Task: estimate the r²SCAN result for the neutral Cd self-interstitial in CdMg2Se4Zn (Cm) (32-site supercell).
Answer: calculated largest energy gap near the Fermi level 0.810 eV and calculated gap between the highest occupied and lowest unoccupied levels 0.573 eV

Task: estimate the MS1 result for Bi on the Be site in orthorhombic beryllium silicon nitride (1 out of 8).
Answer: calculated largest energy gap near the Fermi level 1.726 eV and calculated gap between the highest occupied and lowest unoccupied levels 0.238 eV

Q: What does TASK give for BrCa2H3 (P-3m1)?
A: The calculated largest energy gap near the Fermi level is 3.172 eV and the calculated gap between the highest occupied and lowest unoccupied levels is 3.172 eV.

Q: What does vdW-DF3-opt1 give for O4Sc2Zn spinel?
A: The calculated largest energy gap near the Fermi level is 3.013 eV and the calculated gap between the highest occupied and lowest unoccupied levels is 3.013 eV.

Q: What does TASK give for a neutral Se vacancy (next to 1 Cd and 3 Zn) in MgCdZn6Se8 (P-4m2) (32-atom cell)?
A: The calculated largest energy gap near the Fermi level is 2.775 eV and the calculated gap between the highest occupied and lowest unoccupied levels is 2.775 eV.

Task: estimate the r²SCAN+D3(BJ)-ATM result for montroydite (mercury oxide).
Answer: calculated largest energy gap near the Fermi level 1.579 eV and calculated gap between the highest occupied and lowest unoccupied levels 1.579 eV
In experiments on HgO (Pnma), the band gap is 2.2 eV (at an unstated temperature).

Q: What does HSE06 give for Sn on the Bi site in AsBiCaMg2 (P3m1) (1 out of 9)?
A: The calculated largest energy gap near the Fermi level is 0.934 eV and the calculated gap between the highest occupied and lowest unoccupied levels is 0.000 eV.

Task: estimate the HSE06 result for Ga on the Al site in AlMgNO (Pca2_1) (12.5% Ga substitution).
Answer: calculated largest energy gap near the Fermi level 4.226 eV and calculated gap between the highest occupied and lowest unoccupied levels 4.226 eV

Q: What does HSE06+D3 give for Te on the I site in BeI4Zn (C2) (1 out of 24)?
A: The calculated largest energy gap near the Fermi level is 2.055 eV, the calculated gap between the highest occupied and lowest unoccupied levels is 1.833 eV, the net μ_spin per cell is 1 μ_B and the max. atomic spin moment ms is 0.590 μ_B.

Q: What does HSE06 give for a neutral N vacancy (next to 3 Sc and 1 Sn) in Sc2ZnSnN4 (Pm) (32-atom cell)?
A: The calculated largest energy gap near the Fermi level is 1.279 eV, the calculated gap between the highest occupied and lowest unoccupied levels is 0.715 eV, the net μ_spin per cell is 1 μ_B and the max. atomic spin moment ms is 0.067 μ_B.

Task: estimate the HSE06 result for MgSnO2 (Pmm2).
Answer: calculated largest energy gap near the Fermi level 1.811 eV and calculated gap between the highest occupied and lowest unoccupied levels 1.811 eV

Q: What does r²SCANh give for N on the O site (site 2 of 2) in Mg5O6V (C2/m) (1 out of 18)?
A: The calculated largest energy gap near the Fermi level is 1.440 eV, the calculated gap between the highest occupied and lowest unoccupied levels is 1.440 eV, the net μ_spin per cell is 8 μ_B and the max. atomic spin moment ms is 2.386 μ_B.

Q: What does GGA-PBEsol give for a neutral Te vacancy (next to 3 Cd and 1 Zn) in Cd2SnTe5Zn2 (Cm) (30-site supercell)?
A: The calculated largest energy gap near the Fermi level is 0.510 eV and the calculated gap between the highest occupied and lowest unoccupied levels is 0.510 eV.

Task: estimate the SCAN result for Si on the Sn site in chalcopyrite cadmium tin diphosphide (I-42d) (1 out of 8).
Answer: calculated largest energy gap near the Fermi level 0.873 eV and calculated gap between the highest occupied and lowest unoccupied levels 0.873 eV
Experimentally, undoped CdSnP2 (chalcopyrite, I-42d) has a band gap of 1.17 eV (direct, lowest interband transition A).

Task: estimate the HSE06 result for a neutral Ca vacancy in CaO2Zn (Pnma) (32-site supercell) (remark: doubtful: the moment doesn't fit the electron count, so bands are partly filled on this k-mesh).
Answer: calculated largest energy gap near the Fermi level 3.197 eV, calculated gap between the highest occupied and lowest unoccupied levels 0.000 eV, net μ_spin per cell 1 μ_B and max. atomic spin moment ms 0.274 μ_B

Q: What does HISS give for Se substituting for O (site 3 of 4) in NaH2S2O4 (C2) (12.5% Se)?
A: The calculated largest energy gap near the Fermi level is 4.851 eV and the calculated gap between the highest occupied and lowest unoccupied levels is 4.851 eV.

Task: estimate the r²SCAN result for P on the S site in CsCuS (Cmcm) (1 out of 12).
Answer: calculated largest energy gap near the Fermi level 1.345 eV and calculated gap between the highest occupied and lowest unoccupied levels 0.343 eV

Task: estimate the r²SCAN result for Ga on the B site (site 2 of 2) in Al2B3N5 (Imm2) (1 out of 15).
Answer: calculated largest energy gap near the Fermi level 3.758 eV and calculated gap between the highest occupied and lowest unoccupied levels 3.758 eV

Task: estimate the rev-vdW-DF2 result for neutral N on the C site in C2MnN2S2 (P-1) (28-site supercell).
Answer: calculated largest energy gap near the Fermi level 0.486 eV and calculated gap between the highest occupied and lowest unoccupied levels 0.486 eV
Experimentally, undoped C2MnN2S2 (C2/m) has a band gap of 4.2 eV (powder, diffuse reflectance).

Task: estimate the LDA result for Au on the Ag site (site 2 of 2) in Ag3PSe4 (Pmn2_1) (1 out of 12).
Answer: calculated largest energy gap near the Fermi level 0.475 eV and calculated gap between the highest occupied and lowest unoccupied levels 0.475 eV

Q: What does HSE06 give for neutral Mg on the Au site in AuGaMg2Se4 (I-42m) (32-site supercell)?
A: The calculated largest energy gap near the Fermi level is 1.794 eV and the calculated gap between the highest occupied and lowest unoccupied levels is 0.000 eV.

Task: estimate the HSE06 result for Ti on the Si site in chalcopyrite zinc silicon diarsenide (25% Ti substitution).
Answer: calculated largest energy gap near the Fermi level 1.530 eV and calculated gap between the highest occupied and lowest unoccupied levels 1.530 eV
Experimentally, undoped ZnSiAs2 (chalcopyrite, I-42d) has a band gap of 1.7 eV (300 K, direct).

Q: What does HSE06 give for Mg2C3 (dimagnesium tricarbide) (P2_1/c)?
A: The calculated largest energy gap near the Fermi level is 2.452 eV and the calculated gap between the highest occupied and lowest unoccupied levels is 2.452 eV.

Q: What does r²SCAN0 give for stannite-type CZGSe (remark: doubtful)?
A: The calculated largest energy gap near the Fermi level is 1.856 eV.
In the lab, Cu2ZnGeSe4 (phase not stated) shows a band gap of 1.57 eV (300 K, direct, average or recommended value).

Q: What does DD-RSH-CAM give for Mn on the Ta site in M-type yttrium orthotantalate (1 out of 4)?
A: The calculated largest energy gap near the Fermi level is 3.468 eV, the calculated gap between the highest occupied and lowest unoccupied levels is 3.468 eV, the net μ_spin per cell is 2 μ_B and the max. atomic spin moment ms is 2.912 μ_B.
In the lab, undoped YTaO4 (C2/c) shows an optical gap of 5.0 eV (single crystal, absorption edge from Tauc plots of polarized transmittance).

Q: What does HSE06 give for S2SeZn3 (I-4m2)?
A: The calculated largest energy gap near the Fermi level is 2.844 eV and the calculated gap between the highest occupied and lowest unoccupied levels is 2.844 eV.

Q: What does r²SCAN+rVV10 give for Cl substituting for Se in Sr2Mn2OSe2F2 (I4/mmm) (1 in 8)?
A: The calculated largest energy gap near the Fermi level is 1.341 eV and the calculated gap between the highest occupied and lowest unoccupied levels is 0.000 eV.

Q: What does B3LYP give for Pb on the Ge site in GeS (germanium(II) sulfide) (P2_1/m) (6.25% Pb substitution) (remark: doubtful: the cells may differ in a second way, such as a distortion that only some of them made, so their differences needn't come from the stated change)?
A: The calculated largest energy gap near the Fermi level is 1.630 eV and the calculated gap between the highest occupied and lowest unoccupied levels is 1.630 eV.
Experiment gives undoped GeS (phase not stated) a band gap of 1.65 eV (direct).

Task: estimate the vdW-DF2 result for Cd5ZnSe6 (P1).
Answer: calculated largest energy gap near the Fermi level 0.621 eV and calculated gap between the highest occupied and lowest unoccupied levels 0.621 eV

Task: estimate the HSE06 result for MgO3Zn2 (Amm2).
Answer: calculated largest energy gap near the Fermi level 2.900 eV and calculated gap between the highest occupied and lowest unoccupied levels 2.900 eV
In the lab, MgO3Zn2 (alloy, P63mc) shows a band gap of 3.99 eV (film, optical transmission).

Q: What does vdW-DF2 give for Hf substituting for Sn in Sr2SnO4 (Cmce) (1 in 4)?
A: The calculated largest energy gap near the Fermi level is 3.494 eV and the calculated gap between the highest occupied and lowest unoccupied levels is 3.494 eV.
In the lab, undoped Sr2SnO4 (Cmce) shows an optical gap of 4.6 eV (roughly, at an unstated temperature, by optical absorption).

Q: What does GGA-PBEsol give for C on the As site (site 6 of 6) in As3Ga4P (Cm) (1 out of 12)?
A: The calculated largest energy gap near the Fermi level is 0.618 eV and the calculated gap between the highest occupied and lowest unoccupied levels is 0.000 eV.
Experiment gives As3Ga4P (alloy, F-43m) a band gap of 1.72 eV (film, photoluminescence).